Calculated properties

Formula; Symmetry; System; Functional; Remark; Result; lab value
RuIr₂Ni; P3m1; -; MACE-MPA-0 (machine-learned potential); without LO-TO splitting; maximum zone-center phonon frequency (no LO-TO splitting) 236 cm⁻¹; -
InSn; P6₃/mmc; -; r2SCAN; -; lowest zone-center optical phonon frequency (negative if imaginary) 76.37 cm⁻¹; -
ordered Sc₀.₅Al₀.₅N; Pmmn; -; PET-OMat-S (machine-learned potential); -; V/N 10.1 Å³ per atom; -
hcp Cu; P63/mmc; -; PBEsol; -; V/N 11.4 Å³ per atom; Cu (Fm-3m): volume = 11.60 Å³/atom (diffraction)
TaMoSe4; P-3m1; -; PBE; doubtful: it includes the strain energy of another functional's geometry; ΔE_f -0.72 eV per atom; -
super-tetragonal bismuth ferrite; -; -; PBE; not the ground state; theoretical electronic band gap 0.00 eV; -
K4BiVCl12; R-3m; -; MACE-MPA-0 (machine-learned potential); -; V/N 30.8 Å³ per atom; -
cubic titanium disulfide; Fd3̄m; -; GFN1-xTB (tight binding); without LO-TO splitting; maximum zone-center phonon frequency (no LO-TO splitting) 334 cm⁻¹; -
LiAgGeS3; P21; -; PBEsol; doubtful: it includes the strain energy of another functional's geometry; ΔE_f -0.57 eV per atom; -
ordered In₀.₅Ga₀.₅Te; R3̄m; -; revPBE+D3; -; "D(E) averaged from about 0.2 eV below to about 0.2 eV above E_F 0.428 states/eV per atom; avg. Fermi velocity v_F 9.141 10⁵ m/s"; -
ordered Sn₀.₂₅Si₀.₇₅C; P4̄3m; -0.5% uniaxial strain along [111]; PET-MAD-S 1.6 (machine-learned potential); -; V/N 11.6 Å³ per atom; -
TaSi; P6₃/mmc; at 1.5 GPa; r2SCAN; -; lowest zone-center optical phonon frequency (negative if imaginary) 72.03 cm⁻¹; -
ordered W₀.₅Mo₀.₅Te₂; P6̄m2; at 4 GPa; LDA; -; theoretical electronic band gap 0.53 eV; -
rock-salt MgS; Fm-3m; -; PBEsol; -; bulk modulus B 79 GPa; bulk modulus = 78.9 GPa (powder, high-pressure equation of state)
MoCrSi2; P21; -1.6% biaxial strain in the (100) plane; PBEsol; -; V/N 12.8 Å³ per atom; -
ordered Ta₂.₅Nb₂.₅Si₃; I4̄; +2.4% biaxial strain in the (001) plane, other dimensions held; AM05; -; theoretical electronic band gap 0.00 eV; -
TiPdSi₂; Pmn2₁; -0.5% uniaxial strain along [001]; PBE; -; D(E) averaged from about 0.2 eV below to about 0.2 eV above E_F 0.419 states/eV per atom; -
zinc tin nitride; R3m; +2% biaxial strain in the (0001) plane, other dimensions held; PBEsol; -; "energy difference ΔE with respect to the unstrained lattice 11.28 meV per atom; average in-plane stress (tensile positive) 6.593 GPa"; -
ordered Ge₀.₉Si₀.₁; I4̄m2; +2.25% shear strain between [001] and [110]; PBE; -; "energy difference ΔE with respect to the unstrained lattice 2.063 meV per atom; shearing stress 1.248 GPa"; -
Na2FeO4; Cmcm; -0.8% biaxial strain in the (001) plane; PBE; -; "longest Fe–neighbour distance in the first coordination sphere 1.665 angstrom; ε_zz (z normal to the (001) plane) 0.562 %"; -
Sr₃TiO₅; I4/mcm; -; MACE-MPA-0 (machine-learned potential); -; bulk modulus B 72 GPa; -
ordered Sn₀.₂₅Ge₀.₁₂₅Si₀.₆₂₅; P4̄2m; -; LDA; -; bulk modulus B 77 GPa; -
PdNi₃Ge₂Si₂; Pm; -; MACE-MPA-0 (machine-learned potential); -; lowest zone-center optical phonon frequency (negative if imaginary) 103.5 cm⁻¹; -
L12 MnZn₃; Pm3̄m; on the lattice of TiZn3; r2SCAN; -; "D(E) averaged from about 0.2 eV below to about 0.2 eV above E_F 0.484 states/eV per atom; avg. Fermi velocity v_F 6.927 10⁵ m/s; spin polarisation of the electronic states near the Fermi level -46.37 %; maximum site-projected spin moment 3.717 μ_B"; unstrained MnZn3 (α): ordered moment = 2.5 μB (for Mn, neutron diffraction)
Sr2BiTaO6; P4/mmm; -; MACE-MPA-0 (machine-learned potential); without LO-TO splitting; maximum zone-center phonon frequency (no LO-TO splitting) 751 cm⁻¹; -
Sb₄S₃SeTe₂; -; two-dimensional (2D) nanosheet, -2.4% uniaxial strain in its plane, at right angles to a shortest lattice vector; LDA; doubtful; E_vac − E_CBM 4.72 eV; -
rock salt zirconium nitride; -; at 10 GPa; PBE; -; "D(E) averaged from about 0.2 eV below to about 0.2 eV above E_F 0.325 states/eV per atom; avg. Fermi velocity v_F 10.34 10⁵ m/s"; -
ordered W₀.₅Mo₀.₅Al₅; P312; -2% biaxial strain in the (10-10) plane; r2SCAN; -; D(E) averaged from about 0.4 eV below to about 0.4 eV above E_F 0.179 states/eV per atom; -
Nb2AsP3; Cm; -1.5% uniaxial strain along [001]; PBEsol; -; V/N 16.0 Å³ per atom; -
α-quartz-type aluminium phosphate; -; -0.8% biaxial strain in the (11-20) plane; MACE-MPA-0 (machine-learned potential); -; V/N 13.7 Å³ per atom; unstrained AlPO4 (P3121): volume = 12.89 Å³/atom (diffraction)
hexagonal diamond Si; P63/mmc; +1% biaxial strain in the (10-10) plane; SCC-DFTB (tight binding); without LO-TO splitting; maximum zone-center phonon frequency (no LO-TO splitting) 505 cm⁻¹; unstrained Si (4-layer polytype, P63/mmc): highest zone-centre phonon = 516 cm⁻¹ (powder, Raman at room temperature)
hexagonal Na3Sb; P63/mmc; -1.5% biaxial strain in the (0001) plane; PET-OMAD-S (machine-learned potential); -; "energy difference ΔE with respect to the unstrained lattice 2.348 meV per atom; average in-plane stress (tensile positive) -0.903 GPa"; -